Calculated properties

Bi1 Pd2 Sb1 Y2 (R3m, #160), lattice parameters set to Y₂Ni₂BiSb values by PBEsol (remark: doubtful: the gap is so narrow that the bands may be inverted) => electron effective mass 0.59 mₑ
cubic SrTiO₃ (Pm3̄m, #221) by PBE => electron effective mass 0.56 mₑ [measured: electron mass 1.8 mₑ (roughly, a density-of-states mass, at light doping, below 9 K, from the electronic specific heat, on Nb-doped single crystals)]